Relaxed structures from a DFT study of Gd on Hf's site in HfSiO4 (I41/amd)

They can include metastable forms and reference structures, such as a clean host or a free molecule. Learned potentials proposed many of the starting structures, and made any amorphous part.

A periodic cell (GdHf15O64Si16, charge -1), relaxed in r2SCAN with forces of up to 0.19 eV/Å left:
96
Lattice="6.5812 -6.5812 5.9708 6.5812 6.5812 5.9708 -6.5812 -6.5812 5.9708" pbc="T T T"
O -1.224 -1.644 2.662
O 1.224 -1.644 2.662
Si 0 -1.646 3.731
Hf 3.295 1.647 3.732
O 3.274 -2.864 4.134
O 3.275 -0.428 4.134
O 0 -2.87 4.8
O 0 -0.423 4.801
Hf 0 -4.933 5.232
Si 3.232 -1.646 5.214
O -4.504 -4.94 5.631
O -2.072 -4.933 5.642
O 2.073 -4.934 5.643
O 4.504 -4.94 5.632
O 2.072 1.641 5.643
O 4.504 1.648 5.632
O 2.005 -1.646 6.274
O 4.388 -1.646 6.328
Si -3.293 -4.935 6.716
Si 3.293 -4.935 6.717
Hf 0.001 -1.647 6.726
Gd 6.581 -1.645 6.716
Si 3.293 1.642 6.716
Hf 6.581 4.935 6.707
O 0 -6.153 7.142
O 6.583 -3.839 7.105
O 0 -3.72 7.127
O 6.583 0.548 7.103
O 6.581 -6.222 7.158
O 6.582 2.932 7.161
O -3.294 -6.155 7.789
O 3.294 -6.155 7.79
O -3.288 -3.725 7.801
O 3.288 -3.723 7.801
O 3.287 0.431 7.801
O 3.294 2.862 7.79
Hf -3.294 -8.228 8.201
Hf 3.294 -8.227 8.201
Si 6.581 -4.996 8.219
Si 0 -4.931 8.213
Hf 3.297 -1.646 8.206
Si 6.582 1.703 8.218
O -1.224 -8.228 8.592
O 1.224 -8.229 8.593
O -1.219 -1.646 8.627
O 1.22 -1.646 8.627
O 5.31 -1.647 8.742
O 7.854 -1.646 8.742
O 5.364 -4.953 9.299
O 7.8 -4.954 9.298
O -1.225 -4.911 9.277
O 1.226 -4.91 9.277
O 5.365 1.659 9.299
O 7.8 1.659 9.299
Si 0 -8.228 9.668
Hf 3.288 -4.935 9.701
Si 0 -1.646 9.702
Si 6.582 -1.647 9.736
Hf 3.29 1.642 9.701
Hf 9.875 1.642 9.703
O 3.307 -9.445 10.105
O 3.306 -7.009 10.106
O 3.265 -2.872 10.126
O 9.898 -2.872 10.126
O 3.265 -0.42 10.126
O 9.899 -0.42 10.126
O -0.001 -9.5 10.662
O 0.001 -6.955 10.661
O 0 -2.865 10.776
O 6.581 -2.871 10.811
O 0 -0.427 10.777
O 6.581 -0.423 10.812
Hf -0.001 -11.513 11.196
Si 3.349 -8.228 11.185
Hf -0.001 -4.942 11.196
Hf 6.582 -4.941 11.203
Si 3.285 -1.646 11.19
Si 9.878 -1.646 11.19
O 2.078 -4.933 11.602
O 4.509 -4.941 11.614
O 4.577 -8.227 12.244
O 2.194 -8.228 12.3
O 2.075 -1.646 12.277
O 4.506 -1.647 12.261
O 8.657 -1.646 12.261
O 11.088 -1.646 12.277
Si 3.289 -4.939 12.687
Hf 6.582 -1.646 12.687
O 6.582 -6.153 13.098
O 6.582 -3.722 13.113
O 3.294 -6.15 13.771
O 3.287 -3.719 13.761
Hf 3.286 -8.228 14.179
Si 6.582 -4.943 14.185
O 5.355 -4.963 15.248
O 7.808 -4.962 15.249

A periodic cell (GdHf15O64Si16, charge +1), relaxed in r2SCAN with forces of up to 0.18 eV/Å left:
96
Lattice="6.5812 -6.5812 5.9708 6.5812 6.5812 5.9708 -6.5812 -6.5812 5.9708" pbc="T T T"
O -1.193 -1.706 2.628
O 1.236 -1.662 2.707
Si -0.018 -1.668 3.741
Hf 3.286 1.626 3.75
O 3.28 -2.846 4.141
O 3.233 -0.423 4.146
O -0.098 -2.867 4.841
O -0.104 -0.455 4.824
Hf -0.011 -4.946 5.229
Si 3.158 -1.637 5.221
O -4.503 -4.925 5.64
O -2.078 -4.917 5.649
O 2.063 -4.87 5.629
O 4.504 -4.911 5.631
O 4.52 1.616 5.638
O 2.08 1.641 5.655
O 1.924 -1.666 6.267
O 4.311 -1.584 6.338
Si -3.295 -4.908 6.729
Si 3.284 -4.898 6.703
Hf -0.055 -1.662 6.708
Si 3.305 1.634 6.725
Hf 6.623 4.925 6.739
Gd 6.41 -1.74 6.8
O 0.048 -6.162 7.134
O 6.64 -3.882 7.123
O 6.57 0.523 7.061
O 6.603 2.901 7.142
O 6.574 -6.248 7.176
O -0.071 -3.725 7.167
O 3.276 -6.134 7.74
O -3.269 -6.128 7.81
O -3.335 -3.684 7.811
O 3.295 -3.693 7.803
O 3.266 0.432 7.821
O 3.334 2.859 7.787
Hf 3.361 -8.216 8.124
Hf -3.28 -8.21 8.236
Si 0.011 -4.96 8.225
Si 6.601 -5.029 8.242
Hf 3.258 -1.622 8.249
Si 6.575 1.664 8.206
O 1.291 -8.365 8.531
O 1.205 -1.653 8.613
O -1.211 -1.644 8.631
O -1.157 -8.113 8.708
O 7.852 -1.664 8.677
O 5.301 -1.662 8.785
O 7.805 -5.007 9.331
O 1.236 -4.909 9.292
O 5.379 -4.924 9.303
O 5.36 1.632 9.29
O 7.786 1.658 9.294
O -1.173 -5.046 9.351
Si 0.126 -8.423 9.619
Hf 3.318 -4.876 9.68
Si 6.606 -1.66 9.74
Si 0.018 -1.645 9.703
Hf 3.282 1.644 9.708
Hf 9.864 1.674 9.705
O 3.467 -6.954 9.957
O 3.257 -9.418 10.089
O 9.941 -2.867 10.146
O 3.268 -2.842 10.15
O 9.912 -0.418 10.145
O 3.264 -0.411 10.152
O -0.047 -9.557 10.706
O 0.651 -7.147 10.731
O 0.012 -2.859 10.783
O 6.632 -2.877 10.818
O 0.022 -0.453 10.793
O 6.625 -0.433 10.804
Si 3.278 -8.119 11.017
Hf 0 -11.58 11.219
Hf 6.577 -4.95 11.214
Hf 0.04 -4.844 11.232
Si 3.313 -1.628 11.228
Si 9.913 -1.641 11.209
O 1.719 -7.725 11.636
O 2.096 -4.905 11.599
O 4.511 -4.946 11.622
O 4.18 -8.2 12.335
O 2.105 -1.639 12.319
O 4.537 -1.634 12.304
O 8.688 -1.645 12.251
O 11.131 -1.643 12.268
Si 3.296 -4.934 12.701
Hf 6.617 -1.653 12.662
O 6.559 -6.177 13.095
O 6.547 -3.73 13.131
O 3.223 -6.163 13.775
O 3.321 -3.715 13.782
Si 6.566 -4.97 14.188
Hf 3.327 -8.207 14.325
O 5.345 -5.01 15.255
O 7.792 -4.964 15.255

A periodic cell (GdHf41O168Si42, charge -1), relaxed in r2SCAN with forces of up to 0.11 eV/Å left:
252
Lattice="-13.1625 0 5.9708 -6.5812 -13.1625 0 3.2906 3.2906 14.927" pbc="T T T"
O -4.37 -8.227 0.365
Si -3.289 -4.935 0.747
O -6.582 -10.439 1.129
O -6.581 -12.828 1.185
O -9.868 -12.738 1.822
O -3.278 -6.144 1.836
O -3.294 -3.716 1.824
Si -6.581 -11.596 2.241
Si -6.582 -4.857 2.241
Hf -3.29 -1.645 2.239
O -1.221 -1.674 2.659
O -5.36 -1.615 2.66
O -7.85 -8.227 2.771
O -5.307 -8.227 2.771
O -7.795 -11.552 3.327
O -11.947 -11.521 3.319
O -7.796 -4.9 3.327
O -5.368 -4.901 3.327
Hf -9.869 -11.514 3.731
Hf -9.871 -4.939 3.731
Hf -3.295 -4.939 3.732
Si -6.58 -1.63 3.733
Si -6.578 -8.227 3.766
O -9.871 -2.863 4.142
O -3.293 -2.862 4.146
O -3.287 -0.428 4.146
O -9.895 -9.452 4.158
O -9.896 -7.001 4.158
O -3.259 -7.001 4.159
O -6.578 -9.45 4.845
O -13.137 -9.446 4.805
O -13.137 -7.007 4.804
O -6.579 -7.003 4.844
O -6.581 -2.849 4.811
O -6.582 -0.42 4.819
O -0.002 -0.441 4.812
Hf -13.161 -11.511 5.227
Hf -6.581 -11.519 5.227
Si -9.867 -8.227 5.222
Hf -13.162 -4.945 5.223
Hf -6.583 -4.935 5.226
Si -9.871 -1.648 5.223
Si -3.291 -1.645 5.224
O -17.659 -11.53 5.628
O -15.23 -11.516 5.643
O -11.088 -11.525 5.64
O -8.654 -11.518 5.641
O -11.09 -4.927 5.639
O -8.658 -4.932 5.64
O -4.509 -4.933 5.641
O -2.075 -4.928 5.641
O -15.144 -8.227 6.278
O -11.074 -8.228 6.314
O -8.652 -8.227 6.305
O -4.498 -8.227 6.306
O -11.086 -1.66 6.303
O -8.655 -1.646 6.302
O -4.507 -1.643 6.304
O -2.075 -1.646 6.305
Si -16.451 -11.519 6.718
Si -9.871 -11.518 6.717
Hf -13.136 -8.23 6.725
Hf -6.576 -8.227 6.72
Si -9.874 -4.935 6.717
Si -3.293 -4.934 6.719
Hf -13.164 -1.673 6.709
Hf -6.582 -1.642 6.715
O -13.15 -10.305 7.134
O -6.581 -10.304 7.141
O -13.151 -6.16 7.133
O -6.588 -6.15 7.139
O -13.164 -3.735 7.129
O -6.589 -3.716 7.127
O -6.582 0.427 7.135
O 0.001 0.425 7.129
O -16.44 -10.311 7.807
O -9.871 -10.303 7.799
O -9.874 -6.152 7.797
O -3.292 -6.152 7.797
O -9.873 -3.721 7.799
O -3.294 -3.717 7.797
O -9.873 0.422 7.793
O -3.292 0.428 7.796
Si -13.16 -11.52 8.213
Hf -16.454 -8.227 8.207
Hf -9.865 -8.227 8.209
Hf -3.289 -8.228 8.21
Si -13.163 -4.946 8.211
Si -6.588 -4.931 8.209
Hf -9.876 -1.647 8.21
Hf -3.292 -1.644 8.212
Si 0.001 1.64 8.212
O -14.37 -8.231 8.624
O -11.935 -8.23 8.635
O -7.797 -8.228 8.623
O -5.364 -8.23 8.623
O -11.942 -1.674 8.631
O -7.8 -1.645 8.621
O -5.367 -1.642 8.622
O -1.216 -1.644 8.622
O -18.529 -11.553 9.298
O -14.376 -11.522 9.292
O -11.944 -11.519 9.292
O -14.378 -4.935 9.291
O -11.947 -4.939 9.289
O -7.803 -4.929 9.292
O -5.37 -4.928 9.281
O -1.216 1.636 9.291
O 1.217 1.639 9.292
Hf -16.455 -11.514 9.703
Si -13.16 -8.23 9.705
Si -6.58 -8.229 9.703
Hf -9.875 -4.935 9.704
Hf -3.296 -4.936 9.702
Si -13.164 -1.66 9.703
Si -6.584 -1.644 9.701
Si 0 -1.645 9.702
Hf -3.289 1.645 9.703
O -16.422 -9.452 10.13
O -9.867 -9.443 10.117
O -9.869 -7.01 10.117
O -3.291 -7.017 10.114
O -9.87 -2.863 10.118
O -3.292 -2.854 10.114
O -9.87 -0.43 10.114
O -3.291 -0.425 10.108
O -13.159 -9.446 10.785
O -6.589 -9.447 10.779
O -13.16 -7.013 10.783
O -6.583 -7.011 10.779
O -13.163 -2.871 10.788
O -6.585 -2.86 10.779
O -6.589 -0.427 10.779
O 0.008 -0.428 10.78
Si -16.443 -8.226 11.196
Si -9.87 -8.226 11.196
Si -3.29 -8.235 11.195
Hf -13.168 -4.94 11.194
Hf -6.584 -4.935 11.193
Si -9.871 -1.644 11.195
Si -3.291 -1.637 11.196
Hf -6.582 1.644 11.197
Hf 0.001 1.643 11.196
O -17.668 -11.522 11.611
O -15.234 -11.526 11.611
O -11.099 -4.936 11.601
O -8.668 -4.935 11.609
O -4.516 -4.936 11.576
O -2.071 -4.936 11.576
O -4.507 1.649 11.608
O -2.074 1.648 11.607
O 2.076 1.642 11.607
O -4.516 -8.258 12.261
O -15.231 -8.227 12.284
O -11.089 -8.227 12.271
O -8.655 -8.224 12.276
O -11.09 -1.642 12.272
O -8.657 -1.643 12.276
O -4.516 -1.615 12.262
O -2.066 -1.615 12.262
Hf -13.162 -8.228 12.689
Hf -6.577 -8.225 12.687
Si -9.888 -4.934 12.686
Si -3.293 -4.936 12.656
Hf -13.163 -1.648 12.686
Hf -6.578 -1.647 12.687
Hf -0.004 -1.648 12.688
Si -9.871 1.642 12.688
Si -3.29 1.649 12.687
O -13.163 -10.3 13.101
O -6.585 -10.303 13.099
O -13.162 -6.154 13.1
O -6.615 -6.15 13.091
O -13.161 -3.72 13.101
O -6.615 -3.721 13.091
O -6.585 0.431 13.1
O 0.004 0.429 13.098
O -3.292 -6.209 13.65
O -3.291 -3.664 13.65
O -16.451 -10.303 13.766
O -9.873 -10.289 13.759
O -9.903 -6.154 13.759
O -9.903 -3.713 13.759
O -9.872 0.427 13.769
O -3.29 0.437 13.767
Hf -9.872 -8.217 14.18
Hf -3.29 -8.226 14.184
Si -13.171 -4.937 14.178
Si -6.658 -4.935 14.176
Hf -9.874 -1.647 14.181
Hf -3.291 -1.647 14.184
Si -6.582 1.646 14.181
Si 0 1.645 14.179
O -14.377 -8.231 14.596
O -11.947 -8.228 14.592
O -7.803 -8.225 14.598
O -5.375 -8.24 14.583
O -11.948 -1.644 14.592
O -7.804 -1.646 14.598
O -5.375 -1.632 14.584
O -1.206 -1.632 14.584
O -14.388 -4.936 15.249
O -7.89 -4.934 15.23
O -11.961 -4.936 15.264
O -5.501 -4.936 15.289
O -7.799 1.645 15.259
O 1.215 1.633 15.258
O -5.367 1.656 15.259
O -1.216 1.657 15.258
Si -13.161 -8.228 15.675
Si -6.582 -8.228 15.673
Hf -9.896 -4.932 15.681
Gd -3.29 -4.936 15.674
Si -6.583 -1.643 15.673
Hf -9.871 1.645 15.673
Hf -3.29 1.672 15.666
O -16.451 -9.448 16.079
O -9.875 -9.428 16.086
O -9.883 -7.004 16.09
O -9.884 -2.856 16.087
O -3.291 -2.724 16.056
O -9.874 -0.427 16.088
O -3.291 -0.335 16.112
O -13.163 -2.862 16.75
O -6.58 -0.422 16.748
O -13.155 -9.444 16.753
O -13.161 -7.011 16.751
O -6.594 -7.019 16.761
O -6.593 -2.851 16.762
Si -9.875 -8.218 17.17
Hf -13.169 -4.936 17.166
Hf -6.575 -4.936 17.16
Si -9.875 -1.642 17.168
Hf -6.577 1.647 17.167
O -11.086 -4.934 17.587
O -8.653 -4.934 17.573
O -8.653 1.641 17.577
O -4.51 1.674 17.587
O -15.229 -8.257 18.233
O -11.09 -8.225 18.25
O -11.09 -1.645 18.247
O -8.656 -1.639 18.243
Hf -13.167 -8.226 18.66
Si -9.859 -4.936 18.658
Si -9.87 1.642 18.657
O -13.131 -6.151 19.064
O -13.132 -3.721 19.065
O -6.58 2.86 19.073
O -9.871 0.418 19.73
O -9.871 2.853 19.738
Si -13.086 -4.936 20.15
O -11.941 -1.648 20.569

A periodic cell (GdHf15O64Si16, charge +1), relaxed in HSE06 with forces of up to 0.11 eV/Å left:
96
Lattice="6.5812 -6.5812 5.9708 6.5812 6.5812 5.9708 -6.5812 -6.5812 5.9708" pbc="T T T"
O -1.186 -1.707 2.63
O 1.233 -1.663 2.708
Si -0.015 -1.669 3.741
Hf 3.288 1.628 3.751
O 3.277 -2.841 4.144
O 3.235 -0.427 4.147
O -0.098 -2.863 4.838
O -0.105 -0.461 4.822
Hf -0.01 -4.947 5.232
Si 3.158 -1.636 5.221
O -4.499 -4.919 5.642
O 2.068 -4.87 5.632
O 4.499 -4.905 5.635
O 4.518 1.612 5.641
O -2.083 -4.913 5.651
O 2.087 1.642 5.657
O 1.929 -1.662 6.267
O 4.309 -1.581 6.333
Si -3.296 -4.905 6.729
Si 3.284 -4.895 6.703
Hf -0.06 -1.662 6.708
Si 3.306 1.634 6.725
Hf 6.626 4.923 6.737
Gd 6.408 -1.741 6.798
O 0.048 -6.16 7.138
O 6.64 -3.885 7.128
O 6.574 0.524 7.064
O 6.601 2.892 7.144
O 6.575 -6.243 7.178
O -0.071 -3.73 7.167
O 3.277 -6.125 7.74
O -3.269 -6.121 7.808
O -3.339 -3.685 7.81
O 3.296 -3.694 7.801
O 3.268 0.436 7.819
O 3.336 2.854 7.784
Hf 3.361 -8.215 8.124
Hf -3.275 -8.208 8.237
Si 0.01 -4.96 8.224
Si 6.601 -5.029 8.243
Si 6.575 1.659 8.207
Hf 3.253 -1.62 8.251
O 1.289 -8.373 8.533
O 1.197 -1.657 8.615
O -1.21 -1.647 8.633
O -1.148 -8.112 8.712
O 7.845 -1.664 8.682
O 5.302 -1.662 8.79
O -1.17 -5.045 9.346
O 7.8 -5.008 9.33
O 1.229 -4.91 9.29
O 5.384 -4.925 9.304
O 5.364 1.628 9.288
O 7.78 1.657 9.293
Si 0.13 -8.426 9.62
Hf 3.316 -4.876 9.679
Si 6.604 -1.66 9.74
Si 0.014 -1.646 9.703
Hf 3.281 1.647 9.706
Hf 9.865 1.675 9.706
O 3.471 -6.958 9.959
O 3.257 -9.411 10.089
O 9.943 -2.862 10.15
O 9.914 -0.42 10.148
O 3.267 -2.836 10.154
O 3.262 -0.414 10.156
O -0.047 -9.554 10.705
O 0.683 -7.166 10.733
O 0.01 -2.858 10.78
O 6.63 -2.871 10.817
O 0.023 -0.457 10.789
O 6.624 -0.44 10.804
Si 3.273 -8.118 11.017
Hf -0.001 -11.581 11.214
Hf 6.578 -4.951 11.218
Hf 0.038 -4.845 11.228
Si 3.313 -1.626 11.229
Si 9.915 -1.639 11.209
O 1.703 -7.728 11.6
O 2.1 -4.905 11.603
O 4.506 -4.947 11.625
O 8.695 -1.642 12.248
O 4.169 -8.198 12.331
O 2.111 -1.638 12.319
O 4.532 -1.632 12.304
O 11.129 -1.641 12.266
Si 3.295 -4.934 12.701
Hf 6.617 -1.654 12.668
O 6.559 -6.176 13.098
O 6.546 -3.737 13.132
O 3.219 -6.158 13.773
O 3.322 -3.719 13.78
Si 6.566 -4.971 14.187
Hf 3.326 -8.205 14.326
O 5.35 -5.01 15.252
O 7.788 -4.966 15.252

A periodic cell (GdHf15O64Si16, charge -1), relaxed in HSE06 with forces of up to 0.15 eV/Å left:
96
Lattice="6.5812 -6.5812 5.9708 6.5812 6.5812 5.9708 -6.5812 -6.5812 5.9708" pbc="T T T"
O -1.218 -1.646 2.664
O 1.218 -1.646 2.665
Si 0 -1.646 3.731
Hf 3.291 1.646 3.729
O 3.271 -2.859 4.135
O 3.272 -0.434 4.136
O 0.001 -2.865 4.797
O 0.001 -0.428 4.798
Hf 0 -4.932 5.23
Si 3.226 -1.647 5.213
O -4.497 -4.939 5.635
O -2.077 -4.933 5.646
O 2.078 -4.934 5.645
O 4.499 -4.939 5.633
O 2.078 1.641 5.645
O 4.498 1.647 5.634
O 2.005 -1.646 6.272
O 4.375 -1.646 6.324
Si -3.293 -4.935 6.717
Si 3.293 -4.935 6.716
Hf 0 -1.645 6.723
Gd 6.584 -1.647 6.718
Si 3.293 1.642 6.716
Hf 6.583 4.937 6.709
O 0.001 -6.145 7.144
O 6.582 -3.852 7.109
O 0.001 -3.727 7.129
O 6.581 0.561 7.109
O 6.581 -6.222 7.161
O 6.581 2.931 7.162
O -3.293 -6.151 7.787
O 3.294 -6.149 7.787
O -3.287 -3.729 7.799
O 3.288 -3.73 7.799
O 3.289 0.437 7.799
O 3.295 2.857 7.788
Hf -3.297 -8.228 8.2
Hf 3.297 -8.227 8.202
Si 6.582 -5.002 8.22
Si 0 -4.93 8.215
Hf 3.296 -1.647 8.207
Si 6.582 1.71 8.22
O -1.222 -8.227 8.587
O 1.222 -8.228 8.587
O -1.213 -1.647 8.629
O 1.213 -1.647 8.629
O 5.316 -1.646 8.751
O 7.847 -1.646 8.752
O 5.369 -4.957 9.297
O 7.794 -4.957 9.298
O -1.221 -4.911 9.276
O 1.221 -4.911 9.276
O 5.368 1.664 9.297
O 7.794 1.664 9.298
Si 0 -8.228 9.658
Hf 3.291 -4.935 9.704
Si 0 -1.646 9.702
Si 6.581 -1.646 9.744
Hf 3.288 1.643 9.704
Hf 9.874 1.643 9.7
O 3.312 -9.44 10.106
O 3.31 -7.015 10.106
O 3.265 -2.866 10.128
O 9.898 -2.866 10.128
O 3.266 -0.426 10.127
O 9.898 -0.426 10.128
O -0.001 -9.492 10.652
O 0 -6.963 10.652
O -0.001 -2.86 10.775
O 6.582 -2.867 10.816
O 0 -0.433 10.774
O 6.581 -0.425 10.816
Hf 0.002 -11.512 11.199
Si 3.357 -8.227 11.184
Hf 0.002 -4.944 11.197
Hf 6.58 -4.943 11.202
Si 3.284 -1.646 11.19
Si 9.879 -1.646 11.19
O 2.083 -4.934 11.605
O 4.505 -4.941 11.617
O 4.578 -8.227 12.242
O 2.207 -8.228 12.294
O 2.08 -1.646 12.274
O 4.499 -1.646 12.26
O 8.664 -1.646 12.26
O 11.083 -1.646 12.275
Si 3.289 -4.939 12.687
Hf 6.581 -1.647 12.687
O 6.582 -6.148 13.1
O 6.582 -3.728 13.114
O 3.293 -6.144 13.769
O 3.287 -3.724 13.758
Hf 3.284 -8.227 14.174
Si 6.581 -4.943 14.184
O 5.361 -4.962 15.247
O 7.802 -4.962 15.246

A periodic cell (GdHf15O64Si16, net moment 1 μB), relaxed in HSE06 with forces of up to 0.18 eV/Å left:
96
Lattice="6.5812 -6.5812 5.9708 6.5812 6.5812 5.9708 -6.5812 -6.5812 5.9708" pbc="T T T"
O -1.217 -1.66 2.657
O 1.218 -1.66 2.658
Si 0 -1.647 3.727
Hf 3.28 1.637 3.715
O 3.285 -2.859 4.137
O 3.271 -0.431 4.131
O 0.001 -2.877 4.783
O 0 -0.43 4.794
Si 3.233 -1.643 5.211
Hf -0.001 -4.934 5.27
O -4.503 -4.943 5.631
O -2.078 -4.934 5.642
O 2.079 -4.934 5.641
O 4.504 -4.943 5.631
O 2.102 1.643 5.631
O 4.546 1.6 5.688
O 2.009 -1.654 6.265
O 4.384 -1.617 6.326
Si -3.295 -4.935 6.712
Si 3.295 -4.935 6.712
Gd 6.583 -1.722 6.702
Hf 0 -1.639 6.715
Si 3.295 1.636 6.726
Hf 6.582 4.955 6.699
O 0.001 -6.141 7.144
O 6.582 -3.87 7.103
O 0.001 -3.72 7.127
O 6.582 2.92 7.127
O 6.582 -6.229 7.164
O 6.581 0.546 7.182
O -3.297 -6.148 7.786
O 3.297 -6.148 7.786
O -3.299 -3.729 7.795
O 3.299 -3.729 7.794
O 3.276 0.435 7.811
O 3.29 2.856 7.789
Hf -3.291 -8.229 8.198
Hf 3.291 -8.229 8.2
Si 6.582 -5.013 8.222
Si 0 -4.924 8.206
Hf 3.287 -1.647 8.205
Si 6.581 1.815 8.272
O -1.218 -8.216 8.591
O 1.219 -8.216 8.591
O -1.212 -1.637 8.619
O 1.213 -1.637 8.619
O 5.32 -1.637 8.736
O 7.843 -1.636 8.736
O 5.371 -4.957 9.297
O 7.793 -4.957 9.297
O -1.218 -4.902 9.275
O 1.219 -4.902 9.274
O 5.355 1.678 9.282
O 7.808 1.677 9.282
Si 0 -8.217 9.665
Hf 3.303 -4.944 9.686
Si 0 -1.635 9.688
Si 6.581 -1.637 9.74
Hf 3.261 1.643 9.709
Hf 9.903 1.643 9.707
O 3.297 -9.44 10.108
O 3.311 -7.012 10.102
O 3.255 -2.88 10.133
O 9.908 -2.879 10.133
O 3.269 -0.432 10.125
O 9.895 -0.432 10.125
O 0 -9.498 10.647
O 0 -6.961 10.679
O 0 -2.855 10.755
O 6.582 -2.861 10.807
O 0 -0.431 10.771
O 6.582 -0.414 10.808
Hf 0.001 -4.914 11.122
Hf 0 -11.523 11.184
Si 3.349 -8.224 11.182
Hf 6.581 -4.939 11.203
Si 3.285 -1.652 11.19
Si 9.878 -1.651 11.19
O 4.481 -4.937 11.602
O 2.037 -4.981 11.657
O 4.574 -8.235 12.236
O 2.198 -8.198 12.297
O 2.077 -1.651 12.271
O 11.086 -1.651 12.272
O 4.502 -1.648 12.258
O 8.662 -1.647 12.259
Si 3.287 -4.945 12.697
Hf 6.581 -1.646 12.691
O 6.582 -6.141 13.086
O 6.582 -3.726 13.105
O 3.305 -6.147 13.781
O 3.292 -3.725 13.759
Hf 3.296 -8.228 14.174
Si 6.582 -4.94 14.174
O 5.367 -4.965 15.243
O 7.796 -4.965 15.243

A periodic cell (GdHf15O64Si16, charge +1), relaxed in DD-RSH-CAM with forces of up to 0.12 eV/Å left:
96
Lattice="6.5812 -6.5812 5.9708 6.5812 6.5812 5.9708 -6.5812 -6.5812 5.9708" pbc="T T T"
O -1.181 -1.698 2.636
O 1.224 -1.659 2.709
Si -0.016 -1.667 3.742
Hf 3.29 1.628 3.753
O 3.27 -2.835 4.144
O 3.243 -0.436 4.148
O -0.091 -2.855 4.837
O -0.098 -0.469 4.823
Hf -0.008 -4.946 5.236
Si 3.162 -1.637 5.22
O -4.491 -4.918 5.647
O 2.077 -4.876 5.633
O 4.493 -4.903 5.634
O 4.512 1.615 5.643
O -2.089 -4.911 5.653
O 2.096 1.635 5.657
O 1.936 -1.658 6.26
O 4.3 -1.592 6.335
Si -3.293 -4.905 6.731
Si 3.286 -4.896 6.703
Hf -0.045 -1.661 6.708
Si 3.307 1.631 6.724
Hf 6.624 4.931 6.74
Gd 6.407 -1.735 6.803
O 0.043 -6.152 7.146
O 6.628 -3.891 7.131
O 6.575 0.542 7.065
O 6.602 2.895 7.149
O 6.58 -6.236 7.185
O -0.059 -3.735 7.167
O 3.284 -6.117 7.737
O -3.269 -6.115 7.808
O -3.334 -3.696 7.812
O 3.296 -3.701 7.8
O 3.274 0.44 7.816
O 3.335 2.845 7.78
Hf 3.358 -8.218 8.119
Hf -3.278 -8.212 8.235
Si 0.012 -4.956 8.226
Si 6.6 -5.025 8.245
Si 6.576 1.667 8.209
Hf 3.255 -1.621 8.256
O 1.281 -8.377 8.528
O 1.195 -1.652 8.62
O -1.2 -1.646 8.632
O -1.138 -8.136 8.706
O 7.84 -1.661 8.694
O 5.312 -1.659 8.796
O -1.163 -5.028 9.343
O 7.794 -5.003 9.329
O 1.224 -4.907 9.291
O 5.391 -4.932 9.305
O 5.372 1.635 9.287
O 7.774 1.66 9.292
Si 0.133 -8.437 9.615
Hf 3.316 -4.879 9.677
Si 6.605 -1.657 9.746
Si 0.015 -1.64 9.702
Hf 3.281 1.647 9.704
Hf 9.867 1.673 9.706
O 3.451 -6.965 9.958
O 3.254 -9.401 10.081
O 9.92 -0.429 10.149
O 9.944 -2.853 10.151
O 3.266 -2.829 10.156
O 3.264 -0.422 10.158
O -0.037 -9.558 10.696
O 0.679 -7.192 10.723
O 6.625 -2.861 10.82
O 0.013 -2.844 10.777
O 0.02 -0.458 10.784
O 6.619 -0.446 10.81
Si 3.255 -8.119 11.011
Hf -0.001 -11.579 11.211
Hf 6.578 -4.95 11.222
Hf 0.039 -4.829 11.23
Si 3.311 -1.627 11.23
Si 9.915 -1.64 11.209
O 1.685 -7.746 11.57
O 4.498 -4.95 11.628
O 2.104 -4.91 11.609
O 8.703 -1.64 12.245
O 4.132 -8.197 12.326
O 2.115 -1.637 12.317
O 4.522 -1.633 12.303
O 11.122 -1.642 12.266
Si 3.295 -4.937 12.703
Hf 6.615 -1.655 12.67
O 6.56 -6.171 13.1
O 6.552 -3.75 13.131
O 3.224 -6.149 13.777
O 3.316 -3.727 13.778
Si 6.568 -4.973 14.187
Hf 3.331 -8.207 14.332
O 5.358 -5.005 15.248
O 7.784 -4.971 15.249
